Calculated properties

Calculations on Al$_3$GaIn$_2$Sb$_6$ [P3m1] with GGA-PBE yield an atomic volume of 32.2 Å3/atom.

Calculations on elemental silver (Ag) with GGA-PBEsol yield an atomic volume of 16.6 Å3/atom. Measurements on Ag (Fm-3m) find a volume of 17.06 Å³/atom (diffraction).

With GGA-PBEsol, we obtain for InBN$_2$ [P3m1] (at 4 GPa) an atomic volume of 10.1 Å3/atom.

Calculations on Ag3SCl [R3] with vdW-DF-cx yield an atomic volume of 21.3 Å3/atom.

Calculations on PbZnCd [P-6m2] (at 8 GPa) with GGA-PBEsol yield an atomic volume of 20.3 Å3/atom.

With r²SCAN, we obtain for ZnCd$_4$MgS$_6$ [P3m1] (-1.2% biaxial strain in the (10-10) plane) an atomic volume of 23.7 Å3/atom.

With PBE+U, we obtain for CoBe$_3$RbF$_9$ [P-6c2] an atomic volume of 14.0 Å3/atom.

With BLYP+D3, we obtain for KGe$_3$P$_3$ [Pmc2$_1$] (+1.2% biaxial strain in the (001) plane) an atomic volume of 26.8 Å3/atom.

Calculations on zirconium trichloride (ZrCl$_3$) [P6$_3$/mcm] (+1.6% biaxial strain in the (0001) plane) with rev-vdW-DF2 yield an atomic volume of 27.3 Å3/atom. In experiments on unstrained ZrCl3 (C2/m), the volume is 40.84 Å³/atom (diffraction).

With SCAN, we obtain for ordered Ge$_{0.9375}$Si$_{0.0625}$ [P3m1] (+2.4% biaxial strain in the (0001) plane) an atomic volume of 23.5 Å3/atom.

Calculations on CeCu2SiGe [I4mm] (-0.8% biaxial strain in the (100) plane) with GGA-PBEsol yield an atomic volume of 16.1 Å3/atom.

With GFN1-xTB (tight binding), we obtain for ordered MoS$_{1.5}$Se$_{0.5}$ [P2$_1$/m] (remark: doubtful: it relaxed to a cell whose proportions differ from the given one's by over 8%) an atomic volume of 18.5 Å3/atom.

Calculations on CoCuSr2O6 [P4/mmm, no. 123] with GGA-PBEsol yield an atomic volume of 11.0 Å3/atom.

With GGA-PBEsol, we obtain for MoW6Co [P-6m2] an atomic volume of 15.3 Å3/atom.

With GGA-PBEsol, we obtain for cubic boron antimonide an atomic volume of 17.7 Å3/atom.

With MACE-MPA-0 (machine-learned potential), we obtain for FeB-type titanium monosilicide (-1% uniaxial strain along [001]) an atomic volume of 14.6 Å3/atom.

With GGA-PBE, we obtain for mercuric telluride (HgTe) [P3$_2$21] (-0.5% biaxial strain in the (0001) plane) an atomic volume of 33.5 Å3/atom. Measurements on unstrained HgTe (F-43m) find a volume of 33.70 Å³/atom (diffraction).

Calculations on NiCoSi$_4$ [P4/mmm] (-1.5% uniaxial strain along [001]) with GGA-PBE yield an atomic volume of 13.0 Å3/atom.

Calculations on WGeC$_2$ [P3m1] with GGA-PBE yield an atomic volume of 12.7 Å3/atom.

Calculations on MoTiS$_3$Se [P3m1] (+1.5% biaxial strain in the (0001) plane) with GFN1-xTB (tight binding) (remark: doubtful: it relaxed to a cell whose proportions differ from the given one's by over 8%) yield an atomic volume of 18.5 Å3/atom.

With PBE+D3(BJ), we obtain for trigonal tellurium [P3$_2$21] (+1.2% uniaxial strain along [0001]) an atomic volume of 32.1 Å3/atom. Measurements on unstrained Te (P3221) find a volume of 33.77 Å³/atom (diffraction).

Calculations on PtNiTe2 [R3m] (+1.5% biaxial strain in the (0001) plane) with PBE+D3(BJ) yield an atomic volume of 20.8 Å3/atom.

Calculations on Sn$_2$CuAg$_5$ [Pm] (+2% uniaxial strain along [010]) with GGA-PBEsol yield an atomic volume of 17.6 Å3/atom.

With GGA-PBEsol, we obtain for CoPt$_2$CrO$_4$ [P-1] an atomic volume of 10.4 Å3/atom.